Calculated properties

- PbSbO2Br (I4mm, No. 107), Pb_Sb^{0}, 25-site supercell: PBE calculated widest band gap in the vicinity of the Fermi level 2.133 eV, calculated HOMO-LUMO energy gap ΔEHL 0.000 eV [experimental value: undoped PbSbO2Br (alloy, I4/mmm): band gap = 2.67 eV (UV/Vis diffuse reflectance)]
- ZrSi5N8 (I-4, No. 82), Zr_Si^{0} (site 2 of 2), 28 atoms per supercell, pure elements as reference: PBE formation energy E_f -1.59 eV